Computed values

ordered TaW1.5Mo0.5 in Cmm2, Bi-on-W substitution (Bi(W)) (next to 2 Ta and 6 W), x_Bi = 8.33% | GGA-PBEsol | lattice constant a 3.205 angstrom | lattice parameter b 4.550 angstrom | lattice constant c 13.59 angstrom | mean distance between the dopant and its 8 nearest neighbours 2.830 angstrom | ΔV_atom/V_atom 1.830 %
HfWN2 in P-6m2 | GGA-PBEsol | lattice constant a 2.920 angstrom | lattice constant c 5.835 angstrom | mass per unit volume 15.05 g/cm3 | average nearest-neighbor distance 2.191 angstrom | min. internuclear distance 2.151 angstrom
Hf2ZrC3 in Immm, B-on-C substitution (B(C)) (site 2 of 2), 1 in every 15 substituted | GGA-PBE | lattice constant a 3.308 angstrom | lattice parameter b 4.679 angstrom | lattice constant c 9.923 angstrom | mean distance between the dopant and its 6 nearest neighbours 2.381 angstrom | ΔV_atom/V_atom 0.663 %
ordered Hf0.75Ti0.25O2 in Immm | GGA-PBEsol | lattice constant a 6.276 angstrom | lattice parameter b 6.727 angstrom | lattice constant c 6.730 angstrom | mass per unit volume 8.314 g/cm3 | average nearest-neighbor distance 2.008 angstrom | min. internuclear distance 1.970 angstrom
Nb6AlSiC4 in P-6m2 | GGA-PBEsol | lattice constant a 3.106 angstrom | lattice constant c 18.62 angstrom
TaMoCo4 in F-43m | GGA-PBEsol | lattice constant a 6.580 angstrom
ordered GaP0.25As0.75 in R3m, -0.5% in-plane biaxial strain, (0001)-oriented (pseudocubic {111}) | GGA-PBE | lattice constant a 4.001 angstrom | lattice constant c 39.46 angstrom
Hf2RuNi in P4/mmm | GGA-PBE | lattice constant a 3.204 angstrom | lattice constant c 6.479 angstrom | mass per unit volume 12.90 g/cm3 | average nearest-neighbor distance 2.779 angstrom | min. internuclear distance 2.772 angstrom
beta-Ti3Au in Pm-3n, Ag-on-Au substitution (Ag(Au)), 1 in every 8 substituted | r2SCAN meta-GGA | lattice constant a 5.093 angstrom | mean distance between the dopant and its 12 nearest neighbours 2.861 angstrom | ΔV_atom/V_atom 0.237 %
rutile-type magnesium fluoride, O-on-F substitution (O(F)), biaxial ε_∥ = +1.5% on (001), doping level 1/16 | GGA-PBE | lattice constant a 4.754 angstrom | lattice constant c 3.068 angstrom | mean distance between the dopant and its 3 nearest neighbours 2.061 angstrom | ΔV_atom/V_atom 0.335 %
ordered In0.75Ga0.25P0.125As0.875 in Pm, Mg-on-Ga substitution (Mg(Ga)) (next to 3 As and 1 P), 1 in every 4 substituted | r2SCAN meta-GGA | lattice constant a 5.986 angstrom | lattice parameter b 4.223 angstrom | lattice constant c 17.01 angstrom | mean distance between the dopant and its 4 nearest neighbours 2.586 angstrom | ΔV_atom/V_atom 0.912 %
Nb4N5 in I4/m | GGA-PBEsol | lattice constant a 6.821 angstrom | lattice constant c 4.262 angstrom | mass per unit volume 7.397 g/cm3 | average nearest-neighbor distance 2.101 angstrom | mean bond length at the N site for 4-fold coordination 2.138 angstrom; vs experiment: a = 6.853, c = 4.27 Å (powder)